Simulation summary

| compound | symmetry | system | experiment | functional | remark | ω_max(Γ) [cm^-1] |
|---|---|---|---|---|---|---|
| trigonal ordered Si₀.₅Ge₀.₅ | P3m1 | +0.75% uniaxial strain along [0001] | Si0.5Ge0.5 (diamond-type random alloy, Fd-3m): highest zone-centre phonon = 490 cm⁻¹ (film, 300 K, Raman scattering) | GFN1-xTB (tight binding) | without LO-TO splitting | 423 |
| orthorhombic ZrHfGe₂O₈ | Pmmm | - | - | r2SCAN | without LO-TO splitting | 889 |
| cassiterite (SnO₂) | - | +2.4% shear strain between [001] and [100] | unstrained SnO2 (rutile, P42/mnm): highest zone-centre phonon = 779.2 cm⁻¹ (powder, Raman) | rigid-ion Morse (force field) | without LO-TO splitting | 858 |
| orthorhombic Mg₄S₂SeTe | Cmmm | - | - | PET-OMAD-S (machine-learned potential) | without LO-TO splitting | 355 |
| cubic TiZrBa₂O₆ | Fm3̄m | +2% biaxial strain in the (001) plane, other dimensions held | - | r2SCAN | without LO-TO splitting | 736 |
| trigonal InCuNF | P3m1 | - | - | WC | without LO-TO splitting | 571 |
| cubic perovskite MgKF₃ | - | +1% biaxial strain in the (110) plane | unstrained MgKF3 (Pm-3m): highest zone-centre phonon = 456.7 cm⁻¹ (single crystal, infrared reflectivity at room temperature) | PBE | without LO-TO splitting | 424 |
| tetragonal ordered Cd₀.₂Mg₀.₈O | I4̄m2 | - | - | PBEsol | without LO-TO splitting | 638 |
| B1 ZnO | - | +1% uniaxial strain along [110] | unstrained ZnO (P63mc): highest zone-centre phonon = 551.7 cm⁻¹ (single crystal, 10 K, inelastic neutron scattering) | rigid-ion Morse (force field) | without LO-TO splitting | 345 |
| hexagonal LiNa₂SbO₄ | P6̄m2 | +1% biaxial strain in the (0001) plane, other dimensions held | - | PBEsol | without LO-TO splitting | 786 |
| rhombohedral Al₄In₄P₄Sb₃As | R3m | -0.5% biaxial strain in the (0001) plane | - | PBE | without LO-TO splitting | 407 |
| VNbC2 | P-6m2 | - | - | PBEsol | without LO-TO splitting | 646 |
| trigonal Al₃AsSb₂ | P3m1 | -3% biaxial strain in the (10-10) plane, other dimensions held | - | PBEsol | without LO-TO splitting | 380 |
| CdZn4S4Se | R3m | - | - | MACE-MPA-0 (machine-learned potential) | without LO-TO splitting | 314 |
| rhombohedral TaSi₆C₇ | R3m | - | - | PET-OMat-S (machine-learned potential) | without LO-TO splitting | 876 |
| O3-ScNaO₂ | - | - | - | PBE | doubtful; without LO-TO splitting | 523 |